Computed values

DFT-PBEsol predicts that Sc$_{2}$SnSb (R$\bar{3}$m, No. 166) (lattice parameters set to Sc$_{2}$SnAs values) has an electronic density of states near the Fermi level (within about 0.2 eV) of 0.335 states/eV per atom and a Fermi-surface average of v$_{F}$ of 6.122 10⁵ m/s. HSE06+D3 predicts that CS$_{14}$ (R$\bar{3}$m, No. 166) (pressure: 4.5 GPa) has a frequency of the lowest Γ-point optical mode (negative values denote imaginary frequencies) of 36.58 cm^-1. DFT-r2SCAN gives Pb3SiGe4 (Amm2) a ΔE$_{f}$ of 0.26 eV per atom. DFT-PBEsol gives K$_{3}$LuBi$_{2}$O$_{8}$ (P$\bar{3}$m1, No. 164) (remark: without LO-TO splitting) an ω$_{max}$(Γ) of 731 cm^-1. DFT-PBEsol predicts that ordered Ge$_{0.5}$Si$_{5.5}$C (R3m, No. 160) (uniaxial [0001] strain of -0.8%) has a frequency of the lowest Γ-point optical mode (negative values denote imaginary frequencies) of 56.44 cm^-1. DFT-r2SCAN gives LiHgBiF$_{6}$ (P3, No. 143) (uniaxial [0001] strain of +1%) a frequency of the lowest Γ-point optical mode (negative values denote imaginary frequencies) of 45.23 cm^-1, a ⟨ε$_{∞}$⟩ of 3.195, a static refractive index n(0) averaged over directions of 1.788 and a birefringence (n$_{e}$ − n$_{o}$) of 0.039. DFT-r2SCAN gives cubic MgTi$_{2}$O$_{4}$ (+2% strain along the [001] axis, no transverse cell relaxation) a frequency of the lowest Γ-point optical mode (negative values denote imaginary frequencies) of 182.4 cm^-1. DFT-r2SCAN gives CdZn$_{3}$SeTe$_{3}$ (R3m, No. 160) (pressure: 8 GPa) a mean atomic volume of 25.4 A^3/atom. DFT-PBEsol gives Sc$_{2}$HfPt$_{3}$ (Immm, No. 71) a mean atomic volume of 18.2 A^3/atom. DFT-HSE06 gives GeSiCSn (Cc) (at 10 GPa) a unit-cell parameter a of 7.312 Å, a b-axis lattice constant of 7.311 Å, a unit cell dimension c of 6.000 Å, a ρ of 5.844 g cm⁻³, a ⟨d$_{NN}$⟩ of 2.063 Å and a shortest Si–neighbor distance in the first coordination shell of 1.875 Å. rev-vdW-DF2 predicts that WTaCu2 (P-6m2) (remark: doubtful: it includes the strain energy of another functional's geometry) has a ΔE$_{f}$ of 0.36 eV per atom. DFT-r2SCAN predicts that SnPb$_{3}$Ge$_{2}$Si$_{2}$ (C2, No. 5) has a ΔE$_{f}$ of 0.23 eV per atom. HSE12s predicts that LaAgMgAl$_{4}$ (P4/mmm, No. 123) has an electronic density of states near the Fermi level (within about 0.2 eV) of 0.371 states/eV per atom, a G$_{Hill}$ of 43.57 GPa, a VRH-averaged elastic modulus E of 106.6 GPa, a C$_{11}$ of 132.6 GPa, a C$_{12}$ of 11.64 GPa and a C$_{13}$ of 36.57 GPa. DFT-HSE06 predicts that Au$_{2}$InSn$_{2}$Sb (P$\bar{4}$m2, No. 115) has a mean atomic volume of 25.3 A^3/atom. LAK predicts that SnCl$_{2}$ (C2/m, No. 12) (under biaxial strain of +1.2% in the (100) plane) has a computed minimum direct band gap of 2.929 eV. Experiment gives unstrained SnCl2 (Pnma) a band gap of 3.9 eV (300 K, diffuse reflectance). optB88-vdW gives PbZn$_{2}$Te$_{3}$ (Imm2, No. 44) a hole conductivity effective mass (directional harmonic mean) of 0.369 m0. PET-MAD-S 1.6 (machine-learned potential) predicts that Hf3ZrGeSi (C2) has a mean atomic volume of 19.1 A^3/atom. HSEsol gives Ti$_{4}$N$_{3}$ (Cmmm, No. 65) (uniaxial [010] strain of -1.5%) an electronic density of states near the Fermi level (within about 0.2 eV) of 0.368 states/eV per atom, an E$_{strain}$ of 2.534 meV atom⁻¹ and an axial stress under uniaxial loading (tensile positive) of -5.119 GPa. DFT (LDA) predicts that Sc$_{2}$ZrAl$_{6}$ (P6/mmm, No. 191) has an electronic density of states near the Fermi level (within about 0.2 eV) of 0.349 states/eV per atom. DFT-PBEsol gives C15 TaV$_{2}$ (uniaxial [110] strain of -3%) an electronic density of states near the Fermi level (within about 0.2 eV) of 1.354 states/eV per atom, an E$_{strain}$ of 3.611 meV atom⁻¹ and an axial stress under uniaxial loading (tensile positive) of -3.462 GPa. DFT-HSE06 gives NbAg$_{2}$Au (I4/mmm, No. 139) a frequency of the lowest Γ-point optical mode (negative values denote imaginary frequencies) of 107.5 cm^-1. MS2 predicts that LiYPtSi (F$\bar{4}$3m, No. 216) has a computed minimum direct band gap of 1.475 eV. DFT (LDA) predicts that ZrSn$_{2}$S$_{5}$Se (P3m1, No. 156) has a ΔE$_{f}$ of -0.88 eV per atom. DFT-HSE06 predicts that KSeO$_{4}$ (P$\bar{1}$, No. 2) has a mean atomic volume of 18.3 A^3/atom. DFT-PBEsol predicts that InAl2NP2 (I-4m2) (+0.75% shear strain between [100] and [001]) (remark: without LO-TO splitting) has an ω$_{max}$(Γ) of 484 cm^-1. DFT-PBEsol predicts that TiNbCo$_{6}$ (P4/mmm, No. 123) has an electronic density of states near the Fermi level (within about 0.2 eV) of 1.177 states/eV per atom, a spin polarization ratio near the Fermi energy of -47.47 %, a G$_{Hill}$ of 95.22 GPa, a VRH-averaged elastic modulus E of 249.3 GPa, a C$_{11}$ of 296.7 GPa and a C$_{12}$ of 188.8 GPa. DFT-PBEsol predicts that PdNi$_{2}$InSb (P3m1, No. 156) (pressure: 10 GPa) (remark: without LO-TO splitting) has an ω$_{max}$(Γ) of 306 cm^-1. BLYP gives NiPt$_{5}$Fe$_{2}$ (I4/mmm, No. 139) (remark: doubtful: it includes the strain energy of another functional's geometry) a ΔE$_{f}$ of -0.14 eV per atom. DFT-PBEsol predicts that WTaAl2 (Cmmm) has an electronic density of states near the Fermi level (within about 0.2 eV) of 0.593 states/eV per atom, a Fermi-surface average of v$_{F}$ of 5.506 10⁵ m/s, an unscreened plasma energy averaged over polarisation directions of 6.373 eV and a (ρλ)_avg over directions of 8.470 10⁻¹⁶ Ω m². DFT-PBEsol gives La6As3P (Cm) a mean atomic volume of 32.0 A^3/atom. vdW-DF2 gives Pd$_{8}$Te (I4/mmm, No. 139) (uniaxial [001] strain of -1%) an electronic density of states near the Fermi level (within about 0.2 eV) of 1.020 states/eV per atom. vdW-DF2 gives MgCdPbZnSe$_{4}$ (I$\bar{4}$, No. 82) a mean atomic volume of 31.7 A^3/atom.